## Mg5ZnS2Te4 (space group P3m1)
HSE06 results
cell volume per atom: 29.1 Å³ per atom

## Mg3HgO4 (space group Pmmm)
PBEsol results
cell volume per atom: 10.8 Å³ per atom

## Ni3In2Ge (space group P6/mmm)
HISS results
cell volume per atom: 15.7 Å³ per atom

## SiCl3 (space group R-3), at 8 GPa
optPBE-vdW results
cell volume per atom: 21.4 Å³ per atom

## HfNbCN (space group I41md)
HISS results
cell volume per atom: 11.3 Å³ per atom

## CrNi4 (space group I4/m)
SevenNet-l3i5 (machine-learned potential) results
cell volume per atom: 10.9 Å³ per atom

## Ta5Nb3 (space group P4/mmm)
PET-OMAD-S (machine-learned potential) results
cell volume per atom: 17.6 Å³ per atom

## Zr3S4Te2 (space group P3m1), under biaxial strain of -2% in the (0001) plane
HSE06+D3(BJ) results
cell volume per atom: 22.8 Å³ per atom

## AsTaO4 (space group Cm)
SevenNet-l3i5 (machine-learned potential) results
cell volume per atom: 14.4 Å³ per atom

## PbTiF6 (space group Fm-3m)
HSEsol results
cell volume per atom: 19.8 Å³ per atom

## Ni3S (space group Cmcm)
PET-OMat-S (machine-learned potential) results
cell volume per atom: 11.9 Å³ per atom

## InGaAlSb3 (space group Cc)
HISS results
cell volume per atom: 30.4 Å³ per atom

## TiIn (space group P4/mmm)
PBEsol results
cell volume per atom: 18.4 Å³ per atom

## Zn5S4Te (space group R3m)
PBEsol results
cell volume per atom: 20.8 Å³ per atom

## rock-salt TiC (space group Fm-3m)
GFN1-xTB (tight binding) results
cell volume per atom: 9.8 Å³ per atom
measured: volume = 10.13 Å³/atom (diffraction)

## ZrTi3C2 (space group Pm)
PBEsol results
cell volume per atom: 13.8 Å³ per atom

## CaCu2SiS4 (space group I-42m)
r2SCAN+D4 results
cell volume per atom: 19.3 Å³ per atom

## CaSnF6 (space group P312), at 4 GPa
PET-OMat-S (machine-learned potential) results
cell volume per atom: 14.5 Å³ per atom

## CaBi2SnO6 (space group R3), +1% uniaxial strain along [11-20]
MACE-MPA-0 (machine-learned potential) results
cell volume per atom: 15.3 Å³ per atom

## Ti2TaSn (space group Cmcm)
PET-OMat-S (machine-learned potential) results
cell volume per atom: 18.1 Å³ per atom

## Hf2AlSiGe (space group Imm2)
HSE06 results
cell volume per atom: 17.2 Å³ per atom

## Mg4LaCd (space group P4/mmm)
r2SCAN-L results
cell volume per atom: 24.3 Å³ per atom

## HfZrZnGa (space group I-4m2)
LDA results
cell volume per atom: 17.2 Å³ per atom

## Zr3WIn2C2 (space group P3m1)
r2SCAN+SOC results
cell volume per atom: 17.3 Å³ per atom